First-principles data

- Sb in Pm$\bar{3}$m, no. 221, at p = 6 GPa: PBEsol (remark: doubtful) N(E) within ~0.2 eV of E$_F$ 0.436 states/eV per atom
- RuNiGeSi in P2$_1$, no. 4, +1% strain along [010], no Poisson relaxation: PBEsol E$_{strain}$ 1.134 meV/atom, uniaxial stress (tension positive) 2.992 GPa
- HfPtSe$_4$, 2D sheet: PBE0@PBE electron affinity χ 4.43 eV
- TaWMo$_2$Se$_8$ in Pmm2, no. 25: r2SCAN+D3(BJ) average volume per atom 20.8 Å3/atom
- GaAl$_5$P$_6$ in P3m1, no. 156, fixed GaAl$_5$As$_6$ cell: r2SCAN (remark: doubtful) electron effective mass 0.36 m_e
- VAl$_3$O$_6$ in R3, no. 146: LDA (remark: doubtful: it includes the strain energy of another functional's geometry) heat of formation -3.09 eV atom⁻¹
- high-temperature clinoenstatite (MgSiO3) in C2/c: PBEsol shortest Mg nearest-neighbour distance 2.007 Å, d$_{max}$ from Mg to its first coordination shell 2.288 Å
- PbFCl in F$\bar{4}$3m, no. 216: WC calculated energy gap 3.72 eV [measured: PbFCl (P4/nmm): optical gap = 4.59 eV (single crystal, transmission edge)]
- alpha-SnS in Pnma, +0.5% uniaxial strain along [001]: revPBE hole effective mass (harmonic mean over directions) 0.305 m_e [measured: unstrained SnS (orthorhombic, Pnma): hole mass = 0.95 m_e (density-of-states)]
- HfZr$_2$GeO$_8$ in Cm, no. 8: PBEsol (remark: doubtful) hole effective mass (harmonic mean over directions) 7.635 m_e
- NiFe in R$\bar{3}$m, no. 166: PW91 N(E) within ~0.2 eV of E$_F$ 0.908 states/eV per atom, average v$_F$ 3.436 10⁵ m/s, spin polarisation in the vicinity of the Fermi level -60.05 %, largest on-site spin moment 2.556 μB [measured: Fe0.5Ni0.5 (alloy, Fm-3m): ordered moment = 2.6 μB (for Fe, neutron diffraction and magnetometry)]
- Sb$_2$Se$_2$Te, 2D sheet, isotropic in-plane strain of +3%: HSE06 calculated energy gap 0.81 eV
- α-V$_2$O$_5$ in Pmmn, no. 59: PBEsol average volume per atom 12.5 Å3/atom [measured: volume = 12.91 Å³/atom (diffraction)]
- La$_3$V$_3$Tl$_2$C$_2$ in P$\bar{4}$m2, no. 115: PBE D$_{calc}$ 7.798 g/cc, avg. NN distance r$_{NN}$ 2.464 Å, unit-cell edge length a 4.749 Å, c lattice constant 9.462 Å, average of the 2 shortest interatomic distances from the La site 2.535 Å
- InAl$_3$B$_2$N$_6$ in Cm, no. 8: PBE (remark: doubtful: it includes the strain energy of another functional's geometry) heat of formation -0.62 eV atom⁻¹
- HfZr3S8 in Amm2: SevenNet-0 (machine-learned potential) B$_0$ 116 GPa
- Sb$_2$RuFeO$_6$ in Pmm2, no. 25: r2SCAN N(E) within ~0.2 eV of E$_F$ 0.676 states/eV per atom, spin polarisation in the vicinity of the Fermi level -27.07 %, largest on-site spin moment 3.709 μB
- SrTe$_2$ in I4/mcm, no. 140: HSE06@PBE calculated energy gap 0.73 eV
- NiBi$_2$HfO$_6$ in R3, no. 146: PBE+U largest on-site spin moment 1.778 μB
- CoNi$_3$ in R$\bar{3}$m, no. 166: PBEsol average volume per atom 10.4 Å3/atom
- MgVPCl in P4/mmm: revPBE (remark: doubtful) N(E) within ~0.4 eV of E$_F$ 0.640 states/eV per atom
- SnCdSeTe in R3m, on the lattice of SnZnSeTe: PBE+D3(BJ) avg. NN distance r$_{NN}$ 2.750 Å, average of the 4 shortest interatomic distances from the Cd site 2.753 Å
- PbO-type FeTe: LDA heat of formation 0.01 eV atom⁻¹
- Ti$_5$V$_3$Si$_8$ in Cmmm, no. 65, uniaxial strain ∥ [001]: +1%: r2SCAN d$_{max}$ from Si to its first coordination shell 2.867 Å
- MnFe$_2$Pt$_4$Ni$_5$ in Pmm2, no. 25, +1% equibiaxial strain in (100): SevenNet-l3i5 (machine-learned potential) E$_{strain}$ 1.312 meV/atom, average of the two in-plane principal stresses (tension taken as positive) 1.600 GPa
- Fe2Co3Ni3 in P4mm: PBEsol heat of formation -0.04 eV atom⁻¹
- fluorite-type PtAl$_2$ in Fm$\bar{3}$m, no. 225: PET-OMat-S (machine-learned potential) average volume per atom 17.6 Å3/atom [measured: volume = 17.20 Å³/atom (diffraction)]
- 4H-Ag in P6$_3$/mmc, no. 194, uniaxial strain ∥ [1$\bar{1}$00]: +1.5%: PBEsol average transverse strain -0.504 %
- Sr$_2$NiF$_6$ in Cmce, no. 64: PBE+U unit-cell edge length a 16.82 Å, b 5.749 Å, c lattice constant 5.745 Å
- Cd$_2$ZnS$_2$Se in P3m1, no. 156: PBE+D3(BJ) heat of formation -0.68 eV atom⁻¹
- CaEu2Al3Ge3 in P63/mmc: PBE+U net magnetization 0.00 μB per atom
- W$_3$Ta$_5$ in P2/m, no. 10, [001], [010] shear strain component = +3%: r2SCAN N(E) within ~0.2 eV of E$_F$ 0.740 states/eV per atom, E$_{strain}$ 4.270 meV/atom, shearing stress 2.534 GPa